DFT results

At the r2SCAN level, Ir8Y3Ca in R3m shows an average volume per atom of 17.8 Å3/atom.
At the r²SCAN+rVV10 level, Zn3Tb2Ca in P4/mmm shows an average volume per atom of 22.8 Å3/atom.
At the r²SCAN+U level, double perovskite strontium iron niobate in I4/m shows an average volume per atom of 12.5 Å3/atom.
At the r2SCAN level, Nb3Ta2C4P in R-3m (ISPIN = 1) shows an average volume per atom of 12.2 Å3/atom.
According to r2SCAN, lithium hexaboride in Pm-3m has an average volume per atom of 10.1 Å3/atom.
According to r2SCAN, α-ThSi2-type calcium disilicide (ISPIN = 1) has an average volume per atom of 20.4 Å3/atom. Experimentally, CaSi2 (P-3m1) has a volume of 22.25 Å³/atom (diffraction).
At the r²SCAN+rVV10 level, cubic aluminum phosphide shows an average volume per atom of 20.4 Å3/atom.
According to r²SCAN+rVV10, MgMoB4 in P6/mmm has an average volume per atom of 9.0 Å3/atom.
According to r2SCAN, LaMn16Rh15Si16 in Cm has an average volume per atom of 14.4 Å3/atom.
According to r2SCAN, Ti5C4O in R-3m has an average volume per atom of 10.1 Å3/atom.
According to r²SCAN+rVV10, wurtzite-kesterite copper zinc silicon sulfide has an average volume per atom of 17.7 Å3/atom. Measurements on Cu2ZnSiS4 (Pmn21) find a volume of 18.26 Å³/atom (296 K, diffraction).
At the LDA level, Zr5O2N in C2/c shows an average volume per atom of 14.3 Å3/atom.